Computed values

According to DFT (PBE), nickeline (NiAs) in P63/mmc has an average volume per atom of 14.5 Å³/atom. Experiment gives it a volume of 14.07 Å³/atom (diffraction). At the Stillinger-Weber (force field) level, ordered Hg0.5Zn0.5S0.5Se0.5 in R3m shows a lowest Γ-point phonon frequency excluding acoustic modes (imaginary reported as negative) of 74.97 cm⁻¹.